Computed values

chalcopyrite CuBSe<sub>2</sub> / DFT (LDA) / unit-cell parameter a 5.197 Å / c 9.604 Å / calculated density 5.949 g/cc / ⟨d<sub>NN</sub>⟩ 2.136 Å / average bond length from B to its 4 closest atoms 2.069 Å
MoSSe (P-3m1, #164), two-dimensional (2D) nanosheet, 4 layers thick / PBE+D3(BJ) / cleavage energy 0.6 J m⁻²
Ga<sub>6</sub>Te<sub>3</sub>SeS<sub>2</sub>, two-dimensional (2D) nanosheet / DFT-PBEsol (remark: doubtful) / valence band maximum below the vacuum level 5.4 eV
In (R-3m, #166) / r2SCAN+D3(BJ) / DOS within ~0.2 eV of E<sub>F</sub> 0.385 states/eV per atom / Fermi-surface average of v<sub>F</sub> 15.79 10⁵ m/s
Sr2CuO3 (Immm), Y substituting for Sr, 10% Y / DFT-PBE / DOS within ~0.4 eV of E<sub>F</sub> 0.181 states/eV per atom
Hf5C2N3 (C2/m), O substituting for N (site 2 of 2), 1 in 9 / DFT-PBEsol (remark: doubtful: it includes the strain energy of another functional's geometry) / substitution energy E<sub>sub</sub> -1.1 eV
WGeSi (Cmcm), (010) surface, 8.1 Å film / PW91 (remark: doubtful: it includes the strain energy of another functional's geometry) / surface energy σ 1.7 J m⁻²
TiSi, (010) thin film, thickness of about 8 Å, with substitution of the outermost Ti by Ta / DFT-PBEsol / DOS within ~0.2 eV of E<sub>F</sub> 0.687 states/eV per atom
GeSi4C (P3m1), (11-20) surface, 7.3 Å film / DFT-PBEsol / DOS within ~0.2 eV of E<sub>F</sub> 0.213 states/eV per atom
ordered In<sub>0.5</sub>Ga<sub>1.5</sub>O<sub>3</sub> (R3, #146) / PBE+D3 (remark: doubtful: it includes the strain energy of another functional's geometry) / ΔE<sub>f</sub> -1.9 eV atom⁻¹
TaSiC<sub>2</sub> (R3m, #160) / DFT-PBE / mean atomic volume 12 Å³ per atom
GaAlNP (Pmm2), neutral N vacancy, 32-atom cell / DFT-r2SCAN / DOS within ~0.4 eV of E<sub>F</sub> 0.098 states/eV per atom
Ba2ZrSnO6 (Fm-3m), Nb substituting for Sn, 1 in 4 / DFT-r2SCAN (remark: doubtful) / largest single-site spin moment (m<sub>max</sub>) 0.382 Bohr magnetons
zinc-blende CdS (F-43m), (110) surface, 18.8 Å film / SCAN / valence band maximum below the vacuum level 6.3 eV; vs lab value: CdS (phase not stated): ionisation energy 6.7 eV (single crystal, (110) face, 1x1 surface)
rutile MgF2 (P42/mnm), (100) surface, 9.4 Å film / PBEsol+D3 / conduction band minimum below the vacuum level 2.9 eV
Co<sub>3</sub>NiSi<sub>8</sub> (I4/mmm, #139), neutral missing cobalt atom (site 2 of 2), 24-atom simulation cell / DFT (LDA) / mean outward relaxation of the nearest neighbours around the defect -0.050 Å / largest atomic shift in the host crystal 0.077 Å
wolframite NiWO<sub>4</sub>(001) surface, 4.9 Å thick / PBE+U (remark: doubtful: it includes the strain energy of another functional's geometry) / surface energy σ 1.1 J m⁻²
AuCuSn<sub>2</sub>(11-20) surface (P-3m1, #164), 4.2 Å thick / DFT-PBEsol / DOS within ~0.2 eV of E<sub>F</sub> 0.596 states/eV per atom
ordered Hf<sub>0.75</sub>Zr<sub>0.25</sub>O<sub>2</sub> (I-42m, #121), neutral antisite zirconium on the hafnium sublattice (site 2 of 2), 24-atom cell, chemical potentials of the pure elements / SevenNet-l3i5 (machine-learned potential) / formation enthalpy 0.6 eV
MoSiC<sub>2</sub>(11-20) surface (P6<sub>3</sub>mc, #186), 4.7 Å thick / rev-vdW-DF2 / DOS within ~0.2 eV of E<sub>F</sub> 0.330 states/eV per atom
ordered InSb<sub>0.75</sub>P<sub>0.25</sub> (P-43m, #215) / revPBE+D3(BJ) (remark: doubtful) / polycrystalline shear modulus in the Voigt-Reuss-Hill approximation 16.49 GPa / Young's modulus (Voigt–Reuss–Hill average) 44.34 GPa / ω<sub>max</sub>(Γ) of the simulation cell 281.9 1/cm / Voigt-Reuss-Hill Poisson ratio ν<sub>VRH</sub> 0.345 / theoretical Vickers hardness (H<sub>v</sub>, empirical model) 2.489 GPa / longitudinal acoustic velocity (polycrystalline average) 3.567 km s⁻¹
CoNiSi<sub>4</sub> (R-3m, #166) / DFT-PBE (remark: doubtful: it includes the strain energy of another functional's geometry) / ΔE<sub>f</sub> -0.4 eV atom⁻¹
Hf<sub>2</sub>Sn<sub>2</sub>S<sub>5</sub>O<sub>3</sub> (Cm, #8) / HSE06@PBE / calculated band gap 1.4 eV
GeSiN<sub>2</sub>O (Cm, #8), nitrogen-site carbon (next to 2 Ge and 1 Si), 1 out of 12 / HSE06@PBE / calculated ε(lowest unoccupied) − ε(highest occupied) 2.727 eV / total spin magnetic moment of the cell 1 Bohr magnetons / largest single-site spin moment (m<sub>max</sub>) 0.256 Bohr magnetons
Co (Fm-3m, #225) / DFT-PBEsol / mean atomic volume 10 Å³ per atom; vs lab value: volume 11.17 Å³/atom (diffraction)
RbTlTe (Pnma), (010) surface, 10.2 Å film / HSE06@PBE / calculated band gap 1.8 eV
K<sub>3</sub>TaNb<sub>2</sub>O<sub>9</sub> (Cm, #8) / HSEsol / calculated largest energy gap near the Fermi level 3.359 eV / calculated ε(lowest unoccupied) − ε(highest occupied) 3.359 eV
Ti5NbRu6 (I4/mmm), neutral Ti vacancy (site 2 of 3), 24-atom cell, from the pure elements / DFT-r2SCAN / formation enthalpy 3.5 eV
cubic CsO<sub>4</sub>Cl / MACE-MPA-0 (machine-learned potential) / ΔE<sub>f</sub> -0.8 eV atom⁻¹; vs lab value: CsO4Cl (Pnma): formation enthalpy -434.7 kJ/mol (298 K)
Ga4TeSe3 (P3m1), Cl substituting for Te, 1 in 4 / PBE+D3(BJ) / unit-cell parameter a 3.834 Å / c 16.07 Å / doped-site bond distance d<sub>avg</sub>, averaged over the 3 nearest neighbours 2.566 Å / lattice volume change on a per-atom basis -1.174 %
PdNi(11-20) surface (R-3m, #166), 8.0 Å thick / DFT-PBE / DOS within ~0.2 eV of E<sub>F</sub> 1.577 states/eV per atom / DOS spin polarization near E<sub>F</sub> -78.81 % / largest single-site spin moment (m<sub>max</sub>) 0.911 Bohr magnetons
HfMoN<sub>2</sub> (P-6m2, #187) / SCAN / DOS within ~0.4 eV of E<sub>F</sub> 0.407 states/eV per atom